DFT (r2SCAN) gives HfZrZn17 (space group R3m) (remark: metallic, and in good metals electrons carry most of the heat) a Pugh ratio (K/G) of 1.62, a longitudinal elastic wave velocity (v_l) of 4.97 km/s, a transverse speed of sound of 2.90 km/s, a Debye velocity of 3.21 km/s, a Debye temperature of 391 K and a minimum phonon thermal conductivity of 1.0 W m⁻¹ K⁻¹.

r2SCAN+rVV10 predicts that AcHICl (space group R3m) has a Pugh ratio (K/G) of 1.59, a longitudinal elastic wave velocity (v_l) of 2.79 km/s, a transverse speed of sound of 1.63 km/s, a Debye velocity of 1.81 km/s, a Debye temperature of 176 K and a minimum phonon thermal conductivity of 0.36 W m⁻¹ K⁻¹.

DFT (r2SCAN) predicts that Sc2HfZrP4 (space group P2/m) (remark: metallic, and in good metals electrons carry most of the heat) has a Pugh ratio (K/G) of 1.54, a longitudinal elastic wave velocity (v_l) of 6.49 km/s, a transverse speed of sound of 3.83 km/s, a Debye velocity of 4.25 km/s, a Debye temperature of 479 K and a minimum phonon thermal conductivity of 1.1 W m⁻¹ K⁻¹.

DFT (r2SCAN) predicts that BaMg2Pt2 (space group I4/mmm) (remark: metallic, and in good metals electrons carry most of the heat) has a Pugh ratio (K/G) of 2.38, a longitudinal elastic wave velocity (v_l) of 3.60 km/s, a transverse speed of sound of 1.87 km/s, a Debye velocity of 2.09 km/s, a Debye temperature of 220 K and a minimum phonon thermal conductivity of 0.51 W m⁻¹ K⁻¹.

DFT (r2SCAN) predicts that V5CrRu4 (space group P4/mmm) (remark: metallic, and in good metals electrons carry most of the heat) has a Pugh ratio (K/G) of 2.04, a longitudinal elastic wave velocity (v_l) of 6.31 km/s, a transverse speed of sound of 3.43 km/s, a Debye velocity of 3.83 km/s, a Debye temperature of 482 K and a minimum phonon thermal conductivity of 1.3 W m⁻¹ K⁻¹.

DFT (r2SCAN) gives Cu3NbTe2S2 (space group Cmm2) a Pugh ratio (K/G) of 1.53, a longitudinal elastic wave velocity (v_l) of 3.74 km/s, a transverse speed of sound of 2.21 km/s, a Debye velocity of 2.44 km/s, a Debye temperature of 254 K and a minimum phonon thermal conductivity of 0.55 W m⁻¹ K⁻¹.

r2SCAN+rVV10 gives C16H22La2O14P4 (space group P-1) a Pugh ratio (K/G) of 2.26, a longitudinal elastic wave velocity (v_l) of 4.75 km/s, a transverse speed of sound of 2.51 km/s, a Debye velocity of 2.80 km/s, a Debye temperature of 386 K and a minimum phonon thermal conductivity of 1.2 W m⁻¹ K⁻¹.

DFT (r2SCAN) predicts that Ti3Sb (space group I4/mcm) (remark: metallic, and in good metals electrons carry most of the heat) has a Pugh ratio (K/G) of 1.85, a longitudinal elastic wave velocity (v_l) of 5.68 km/s, a transverse speed of sound of 3.18 km/s, a Debye velocity of 3.54 km/s, a Debye temperature of 401 K and a minimum phonon thermal conductivity of 0.97 W m⁻¹ K⁻¹. In experiments on Ti3Sb (Pm-3n), the Debye temperature is 251 K (polycrystal, calorimetric, T³ term of the low-temperature heat capacity).

r2SCAN+rVV10 gives C24H18CuN8O2 (space group P-1) a Pugh ratio (K/G) of 2.21, a longitudinal elastic wave velocity (v_l) of 4.01 km/s, a transverse speed of sound of 2.13 km/s, a Debye velocity of 2.38 km/s, a Debye temperature of 336 K and a minimum phonon thermal conductivity of 1.0 W m⁻¹ K⁻¹.

DFT (r2SCAN) gives Ru2In2Ga (space group P4/mbm) (remark: metallic, and in good metals electrons carry most of the heat) a Pugh ratio (K/G) of 2.43, a longitudinal elastic wave velocity (v_l) of 4.95 km/s, a transverse speed of sound of 2.55 km/s, a Debye velocity of 2.85 km/s, a Debye temperature of 328 K and a minimum phonon thermal conductivity of 0.83 W m⁻¹ K⁻¹.

DFT (r2SCAN) gives Ba2AgZn (space group Amm2) (remark: metallic, and in good metals electrons carry most of the heat) a Pugh ratio (K/G) of 3.25, a longitudinal elastic wave velocity (v_l) of 2.35 km/s, a transverse speed of sound of 1.10 km/s, a Debye velocity of 1.23 km/s, a Debye temperature of 111 K and a minimum phonon thermal conductivity of 0.23 W m⁻¹ K⁻¹.

DFT (r2SCAN) predicts that Sr4TiRuO8 (space group Cmmm) has a Pugh ratio (K/G) of 1.99, a longitudinal elastic wave velocity (v_l) of 6.41 km/s, a transverse speed of sound of 3.52 km/s, a Debye velocity of 3.92 km/s, a Debye temperature of 488 K and a minimum phonon thermal conductivity of 1.3 W m⁻¹ K⁻¹.

DFT (r2SCAN) predicts that AgAu2Zn3 (space group Cmmm) (remark: metallic, and in good metals electrons carry most of the heat) has a Pugh ratio (K/G) of 5.30, a longitudinal elastic wave velocity (v_l) of 3.52 km/s, a transverse speed of sound of 1.37 km/s, a Debye velocity of 1.55 km/s, a Debye temperature of 185 K and a minimum phonon thermal conductivity of 0.56 W m⁻¹ K⁻¹.

DFT (r2SCAN) gives Nb5Rh4Ir (space group P4/mmm) (remark: metallic, and in good metals electrons carry most of the heat) a Pugh ratio (K/G) of 2.81, a longitudinal elastic wave velocity (v_l) of 5.64 km/s, a transverse speed of sound of 2.77 km/s, a Debye velocity of 3.11 km/s, a Debye temperature of 370 K and a minimum phonon thermal conductivity of 0.99 W m⁻¹ K⁻¹.

r2SCAN+rVV10 gives C6H22N4OS3Sn (space group P-1) a Pugh ratio (K/G) of 2.43, a longitudinal elastic wave velocity (v_l) of 4.03 km/s, a transverse speed of sound of 2.08 km/s, a Debye velocity of 2.32 km/s, a Debye temperature of 327 K and a minimum phonon thermal conductivity of 1.0 W m⁻¹ K⁻¹.

DFT (r2SCAN) predicts that TiNiZn5 (space group P4/mmm) (remark: metallic, and in good metals electrons carry most of the heat) has a Pugh ratio (K/G) of 1.98, a longitudinal elastic wave velocity (v_l) of 5.13 km/s, a transverse speed of sound of 2.82 km/s, a Debye velocity of 3.14 km/s, a Debye temperature of 383 K and a minimum phonon thermal conductivity of 1.0 W m⁻¹ K⁻¹.